cubic Sm2O3: calculated and measured properties

### Density
| source | value | notes |
|---|---|---|
| GGA-PBEsol | 7.22 g/cm³ | calculated |
| HSE06 hybrid DFT | 7.11 g/cm³ | calculated |
| r2SCAN meta-GGA | 7.09 g/cm³ | calculated |
| experiment | 7.255 g/cm³ | cubic |
| experiment | 7310 kg/m³, or 7.31 g/cm³ | cubic |

### Young's modulus
| source | value | notes |
|---|---|---|
| r2SCAN meta-GGA | 152 GPa | calculated |
| GGA-PBEsol | 149 GPa | calculated |
| experiment | 183 GPa | cubic |

### Bulk modulus
| source | value | notes |
|---|---|---|
| GGA-PBEsol | 141 GPa | calculated |
| r2SCAN meta-GGA | 141 GPa | calculated |
| experiment | 116 GPa | powder, equation of state |
| experiment | 149 GPa | powder, equation of state |